First-principles data

Task: estimate the PBE result for Sn3SiGe4 (P-43m).
Answer: volume 27.8 Å³/atom

Q: What does PBE+D3(BJ) give for NbW3S8 (Pmm2) (at 8 GPa)?
A: The volume is 16.0 Å³/atom.

Q: What does non-SCC DFTB (tight binding) give for silicon dioxide (SiO2) (P3_121) (+1.2% biaxial strain in the (0001) plane)?
A: The volume is 12.6 Å³/atom.
Experimentally, unstrained SiO2 (P3221) has a volume of 12.56 Å³/atom (diffraction).

Q: What does PBEsol give for PdCoSi4 (P4/mmm) (+1.5% biaxial strain in the (001) plane)?
A: The volume is 14.1 Å³/atom.